Calculated properties

Task: estimate the DFT (r2SCAN) result for a neutral Zr vacancy in Ba2ZrGeO6 (Fm-3m) (40-atom cell, from the pure elements).
Answer: formation energy 15.91 eV

Q: What does DFT (r2SCAN) give for a fluorine atom occupying a carbon lattice site (next to 2 Hf, 1 Mo and 3 Zr) in HfZr₂MoC₄ (#2) (1 in 16)?
A: The density of states within about 0.4 eV of the Fermi level is 0.277 states/eV per atom.

Q: What does MACE-MPA-0 (machine-learned potential) give for Sn substituting for Sb in RbLi2SbBr6 (R-3) (1 in 4)?
A: The substitution energy is -0.15 eV.

Q: What does hybrid DFT (HSE06) give for the neutral indium vacancy (6-fold site) in MnSnIn₄S₈ (#160) (28-atom cell) (remark: not the ground state)?
A: The density of states within about 0.4 eV of the Fermi level is 0.140 states/eV per atom, the spin polarisation near the Fermi level is 15.65 %, the net spin moment of the cell is 8.509 μB and the largest spin moment on one atom is 4.050 μB.

Task: estimate the DFT (PBEsol) result for GeTe₂ (#122).
Answer: computed gap between filled and empty levels 0.000 eV

Task: estimate the BLYP result for Cr substituting for Ta in C15 TaCo2 (Fd-3m) (1 in 8) (remark: doubtful: it includes the strain energy of another functional's geometry).
Answer: substitution energy 0.84 eV

Q: What does MS1 give for the (11-20) surface of HgGeS (P3m1) (10.7 Å film) (remark: doubtful: it includes the strain energy of another functional's geometry)?
A: The surface energy is 0.15 J/m².

Task: estimate the hybrid DFT (HSE06) result for open-framework Si (Si24).
Answer: volume 21.6 Å³ per atom
Experiment gives Si (Fd-3m) a volume of 20.02 Å³/atom (298 K, diffraction).